Computed values

| Crystal | Space group | System | Theory | Remark | top zone-centre optical mode [1/cm] | observed |
|---|---|---|---|---|---|---|
| cubic perovskite ZrSrO3 | - | - | DFT-PBE | without LO-TO splitting | 538 | - |
| WNbS4 | #187 | (0001) biaxial strain, ε = -0.5% | GFN1-xTB (tight binding) | without LO-TO splitting | 437 | - |
| WPt3 | I4/mmm | - | RPBE | without LO-TO splitting | 170 | - |
| cubic TiSrO3 | #221 | - | DFT-r2SCAN | without LO-TO splitting | 535 | highest zone-centre phonon 546 cm⁻¹ (cubic perovskite, earlier experimental reports) |
| Sc2Pb2CP2 | P-6m2 | - | PET-OMAD-S (machine-learned potential) | without LO-TO splitting | 440 | - |
| PbCdSSe | P3m1 | - | PET-MAD-S 1.6 (machine-learned potential) | without LO-TO splitting | 267 | - |
| wurtzite GaN | P63mc | +1.5% biaxial strain in the (0001) plane | DFT-PBEsol | without LO-TO splitting | 665 | unstrained GaN (P63mc): highest zone-centre phonon 692 cm⁻¹ (300 K, inelastic x-ray scattering) |
| GeC | - | isolated sheet | DFT-PBEsol | without LO-TO splitting | 866 | - |
| HfCoO3 | #148 | - | PET-OMat-S (machine-learned potential) | without LO-TO splitting | 636 | - |
| AuRb | #221 | (001) biaxial strain, ε = +2.25% | DFT-PBE | without LO-TO splitting | 56 | - |
| ordered Zr0.5Ti0.5N | #123 | pressurized to 1.5 GPa | DFT-PBEsol | without LO-TO splitting | 585 | - |
| hcp Mg | P63/mmc | +2% biaxial strain in the (0001) plane, other dimensions held | EAM (force field) | without LO-TO splitting | 308 | unstrained Mg (hcp, P63/mmc): highest zone-centre phonon 7.23 THz, or 241 cm⁻¹ (290 K, Γ3+ mode, from force-constant fit to measured phonon data) |
| ordered Cd0.5Hg0.5Te | #156 | (0001) in-plane biaxial strain of +1.5%, no out-of-plane cell relaxation | DFT-PBEsol | without LO-TO splitting | 136 | - |
| WMoSe4 | - | sheet, -1% biaxial strain in its plane | Stillinger-Weber (force field) | without LO-TO splitting | 392 | - |
| ordered Si0.5Ge0.5 | #11 | (001) in-plane biaxial strain of +2.4%, no out-of-plane cell relaxation | CHGNet 0.3.0 (machine-learned potential) | without LO-TO splitting | 366 | Si0.5Ge0.5 (diamond-type random alloy, Fd-3m): highest zone-centre phonon 490 cm⁻¹ (film, 300 K, Raman scattering) |
| FeBr2 | - | isolated sheet | DFT-r2SCAN | without LO-TO splitting | 233 | - |
| KNO2 | #44 | - | DFT-PBEsol | without LO-TO splitting | 1332 | - |
| high quartz (SiO2) | - | (0001) biaxial strain, ε = +1.5% | PET-OMat-S (machine-learned potential) | without LO-TO splitting | 1149 | unstrained SiO2 (P42/mnm): highest zone-centre phonon 966.2 cm⁻¹ (Raman) |
| ordered Cd0.5Hg0.5Cu2SiSe4 | #6 | - | PET-OMat-S+D3(BJ) (machine-learned potential) | without LO-TO splitting | 408 | - |
| AlNbO4 | Pbcn | -2.4% biaxial strain in the (001) plane | DFT-r2SCAN | without LO-TO splitting | 890 | - |
| GaB3N2As2 | #38 | - | PET-OMat-S (machine-learned potential) | without LO-TO splitting | 807 | - |
| trigonal Te | P3121 | - | PET-OMat-S+D3(BJ) (machine-learned potential) | without LO-TO splitting | 136 | highest zone-centre phonon 142 cm⁻¹ (Raman) |
| Ga2InAs3 | #119 | (001) biaxial strain, ε = +0.8% | RPBE | without LO-TO splitting | 236 | - |
| NbP | #109 | (110) biaxial strain, ε = -3% | SevenNet-0 (machine-learned potential) | without LO-TO splitting | 348 | unstrained NbP (non-centrosymmetric body-centred tetragonal (NbAs type), I41md): highest zone-centre phonon 389.2 cm⁻¹ (single crystal, 300 K, polarized micro-Raman) |